Calculated properties

Compound  Space group  System  lab value  Theory  Remark  Atomic volume [Å³/atom]
Al$_3$RuHf$_2$  R$\bar{3}$m, No. 166  -  -  LAK  -  17.0
Cd3Sn3Se2Te4  C2/m  -  -  HISS  -  28.7
CrTiC$_2$  R3m, No. 160  -  -  r2SCAN  -  9.2
GaAl$_4$N$_3$O$_3$  Pmm2, No. 25  -  -  HSE06  -  11.5
Hg$_2$CdMgS$_4$  Cm, No. 8  -  -  r2SCAN  -  25.0
Ga$_2$InP$_3$  Cc, No. 9  -  -  r2SCAN  -  21.9
TlLiSSe  I2$_1$2$_1$2$_1$, No. 24  -  -  BLYP  -  28.4
MgYPdGa  F-43m  -  -  LDA  -  18.3
wurtzite BAs  -  +1% isotropic strain within the (10$\bar{1}$0) plane  unstrained BAs (F-43m): volume 13.63 Å³/atom (diffraction)  GFN1-xTB (tight binding)  -  13.3
In$_5$CuY  P4/mmm, No. 123  -  -  r2SCAN+SOC  -  23.1
Co$_2$ScYMg  I$\bar{4}$m2, No. 119  -  -  HSE06  -  18.3
NiBa$_3$O$_4$  I4/mmm, No. 139  -  -  PBEsol  -  16.8
RbNa2As  Fm-3m  -  -  vdW-DF3-opt1  -  25.8
AlInPAs  Pmm2, No. 25  -  -  HSE06  -  24.2
Mg2SiO4  Fd-3m  -3.6% biaxial strain in the (001) plane  unstrained Mg2SiO4 (Fd-3m): volume 9.36 Å³/atom (diffraction)  optPBE-vdW  -  9.2
PbRhHfLi  F$\bar{4}$3m, No. 216  -  -  TM  -  16.8
Ga$_2$HgPdLa  F222, No. 22  -  -  BEEF-vdW  -  22.0
Mn2RuGa3  P4/mmm  -  -  PET-OMat-S (machine-learned potential)  doubtful: it relaxed to a cell whose proportions differ from the given one's by over 8%  13.8
BiHgP  P3m1, No. 156  -  -  PBEsol  -  24.8
Zr$_4$C$_5$  I4/m, No. 87  -  -  MACE-MPA-0 (machine-learned potential)  -  14.8
ZnNiPdSr  R3m, No. 160  -  -  PBEsol  -  20.4
La3P2Se  C2/m  -  -  vdW-DF3-opt2  -  27.4
L10 FeNi  P4/mmm, No. 123  +0.5% isotropic strain within the (110) plane  unstrained FeNi (P4/mmm): volume 11.49 Å³/atom (diffraction)  LAK  -  11.9
Ga$_2$Te$_3$  C2/m, No. 12  -  -  PET-OMAD-S+D3(BJ) (machine-learned potential)  -  28.2